Q: What does r2SCANh give for Mg₂N₂Sr in P3̄m1, trigonal?
A: The atomic volume is 14.2 Å³/atom.

Measurements on Tb2Mg3Ni2 (Cmmm) find a volume of 22.04 Å³/atom (295 K, diffraction).
Q: What does r²SCAN give for Tb2Mg3Ni2 in Cmmm?
A: The atomic volume is 21.4 Å³/atom.

Q: What does r²SCAN give for CaS₄Ti₂ in P1̄, triclinic?
A: The atomic volume is 20.3 Å³/atom.

Q: What does r²SCAN give for BaIn₆Ir in P4/mmm, tetragonal?
A: The atomic volume is 26.3 Å³/atom.

Task: estimate the r²SCAN result for Ge₂Li₂SrZn₂ in R3̄m, rhombohedral.
Answer: atomic volume 19.4 Å³/atom

Measurements on La2MgO6Ti (P21/c) find a volume of 12.10 Å³/atom (diffraction).
Q: What does r2SCAN+U give for double perovskite La₂MgO₆Ti?
A: The atomic volume is 12.2 Å³/atom.

Q: What does r²SCAN give for Cu₂Hf in P6/mmm, hexagonal?
A: The atomic volume is 14.8 Å³/atom.

Task: estimate the r²SCAN result for Fe2CoGe in F-43m.
Answer: atomic volume 11.5 Å³/atom

Task: estimate the r²SCAN result for Sc4AsTe3 in P63/mmc.
Answer: atomic volume 24.2 Å³/atom

Measurements on TiB (Pnma) find a volume of 10.67 Å³/atom (diffraction).
Task: estimate the r²SCAN result for TiB in Cmcm.
Answer: atomic volume 10.6 Å³/atom

Task: estimate the r²SCAN result for Cd₆O₈Sb in Fm3̄m, cubic.
Answer: atomic volume 14.1 Å³/atom

Q: What does vdW-DF3-opt2 give for N₃Y₄ in R3̄m, rhombohedral?
A: The atomic volume is 17.1 Å³/atom.